DFT results

Formula  Symmetry  System  Theory  Remark  Result  experiment
Fe4Co5Ni  P4/mmm  -1.5% uniaxial strain along [100]  r²SCAN  -  c-axis length 14.13 Å; volumetric mass density 8.549 g/cm³; nearest-neighbor distance averaged over all atoms 2.428 Å; shortest Co–X distance (X in the first shell) 2.409 Å; largest Co–ligand distance in the first coordination shell 2.846 Å; mean transverse strain ε_trans 0.553 %  -
Pb2FeNbO6  P4/mmm  -0.75% biaxial strain in the (100) plane  GGA-PBEsol  -  c-axis length 7.848 Å; volumetric mass density 8.942 g/cm³; nearest-neighbor distance averaged over all atoms 2.095 Å; shortest O–X distance (X in the first shell) 1.957 Å; largest O–ligand distance in the first coordination shell 1.987 Å; lattice strain Δd/d0 of the (100) planes 0.533 %  unstrained PbNb0.5Fe0.5O3 (alloy, rhombohedral perovskite, R3m): density 8.47 g/cm³ (ceramic, 298 K, X-ray density, X-ray diffraction)
Sr2Pd4As2SbP  P4mm  +2.4% biaxial strain in the (100) plane  r²SCAN  -  c-axis length 10.76 Å; volumetric mass density 7.187 g/cm³; nearest-neighbor distance averaged over all atoms 2.696 Å; shortest Sb–X distance (X in the first shell) 2.669 Å; largest Sb–ligand distance in the first coordination shell 2.822 Å; lattice strain Δd/d0 of the (100) planes -1.822 %  -
Sr2HfRuO6  I4/m  -1.2% uniaxial strain along [110]  GGA-PBE  -  c-axis length 8.157 Å; volumetric mass density 7.012 g/cm³; nearest-neighbor distance averaged over all atoms 2.129 Å; shortest O–X distance (X in the first shell) 1.979 Å; largest O–ligand distance in the first coordination shell 2.070 Å; mean transverse strain ε_trans 0.233 %  -
MnFe2  P-3m1  ε_biax = +1.5% in the (10-10) plane  GGA-PBE  -  c-axis length 2.467 Å; volumetric mass density 8.018 g/cm³; nearest-neighbor distance averaged over all atoms 2.443 Å; shortest Mn–X distance (X in the first shell) 2.444 Å; largest Mn–ligand distance in the first coordination shell 2.473 Å; lattice strain Δd/d0 of the (10-10) planes -1.149 %  -
ilmenite sodium metaniobate  -  [11-20] axis strained uniaxially by +2%  GGA-PBE  -  c-axis length 15.84 Å; volumetric mass density 4.065 g/cm³; nearest-neighbor distance averaged over all atoms 1.998 Å; shortest O–X distance (X in the first shell) 1.896 Å; largest O–ligand distance in the first coordination shell 1.908 Å; mean transverse strain ε_trans -0.602 %  unstrained NaNbO3 (R-3): a = 5.343, c = 15.649 Å (time-of-flight powder neutron diffraction); unstrained NaNbO3 (lueshite, Pbcm): density 4.44 g/cm³
Zn2TeSe  P-4m2  -1% biaxial strain in the (100) plane  GGA-PBE  -  c-axis length 5.880 Å; volumetric mass density 5.362 g/cm³; nearest-neighbor distance averaged over all atoms 2.538 Å; shortest Se–X distance (X in the first shell) 2.504 Å; largest Se–ligand distance in the first coordination shell 2.517 Å; lattice strain Δd/d0 of the (100) planes 0.736 %  -
α-quartz-type gallium(III) arsenate  P3121  ε_biax = -0.8% in the (10-10) plane  GGA-PBEsol  -  c-axis length 11.40 Å; volumetric mass density 4.207 g/cm³; nearest-neighbor distance averaged over all atoms 1.728 Å; shortest O–X distance (X in the first shell) 1.705 Å; largest O–ligand distance in the first coordination shell 1.843 Å; lattice strain Δd/d0 of the (10-10) planes 0.715 %  unstrained GaAsO4 (P3121): a = 4.993, c = 11.366 Å (293 K, diffraction); unstrained GaAsO4 (hexagonal, P3121): density 4.2 g/cm³ (calculated from X-ray cell)
Mn2Sb  P4/nmm  spins ferromagnetic  GGA-PBEsol  doubtful  c-axis length 6.284 Å; nearest-neighbor distance averaged over all atoms 2.643 Å  Mn2Sb (tetragonal Cu2Sb-type, P4/nmm): a = 4.077, c = 6.543 Å (powder, 300 K, XRD Rietveld refinement)
V2RuFe  P4/mmm  ε_biax = -1.6% in the (100) plane  GGA-PBEsol  -  c-axis length 5.683 Å; volumetric mass density 8.827 g/cm³; nearest-neighbor distance averaged over all atoms 2.488 Å; shortest Fe–X distance (X in the first shell) 2.465 Å; largest Fe–ligand distance in the first coordination shell 2.465 Å; lattice strain Δd/d0 of the (100) planes 1.885 %  -
NaMo6Se8  R-3  ε_biax = +2% in the (10-10) plane  GGA-PBEsol  -  c-axis length 11.96 Å; volumetric mass density 6.615 g/cm³; nearest-neighbor distance averaged over all atoms 2.550 Å; shortest Se–X distance (X in the first shell) 2.494 Å; largest Se–ligand distance in the first coordination shell 2.859 Å; lattice strain Δd/d0 of the (10-10) planes -2.227 %  unstrained NaMo6Se8 (R-3): a = 9.572, c = 11.716 Å (300 K, diffraction)
Cd2HfGeO6  R3  -  GGA-PBEsol  doubtful  c-axis length 13.63 Å; average nearest-neighbor distance at the 6-coordinate Hf site 2.081 Å  -